RuNiGeSi [P4mm]; DFT (PBEsol); volume: 12.4 Å³ per atom
Pt2CuAl2 [P3m1, #156]; r2SCAN meta-GGA; volume: 15.7 Å³ per atom
Ti3NO3 [R-3m]; MACE-MPA-0 (machine-learned potential); volume: 11.0 Å³ per atom
PdNi3Ge2Si2 [Pm, #6]; MACE-MPA-0 (machine-learned potential); volume: 13.5 Å³ per atom
K2CoTiO4 [Pmm2, #25]; PET-OMat-S (machine-learned potential); volume: 13.2 Å³ per atom
Si3C2Ge [P3m1, #156], at p = 2 GPa; rev-vdW-DF2; volume: 13.5 Å³ per atom
In2AlAs2Sb [P3m1, #156], at p = 3 GPa; DFT-LDA; volume: 26.2 Å³ per atom
Mg3ZnO4 [P4/mmm, #123], uniaxial strain ∥ [001]: -3%; PET-OMAD-S (machine-learned potential); volume: 9.4 Å³ per atom
InTe [P63/mmc, #194]; rev-vdW-DF2; volume: 36.3 Å³ per atom; vs experiment: InTe (Fm-3m): volume 29.22 Å³/atom (diffraction)
SnSi2Ge3 [Imm2, #44], uniaxial strain ∥ [001]: -0.5%; GFN1-xTB (tight binding); volume: 24.4 Å³ per atom
Ag2CuSn [P3m1], at 10 GPa; DFT (PBE); volume: 16.9 Å³ per atom
Ta3Mo3C4 [P3m1], -0.8% biaxial strain in the (0001) plane; PET-OMat-S (machine-learned potential); volume: 12.2 Å³ per atom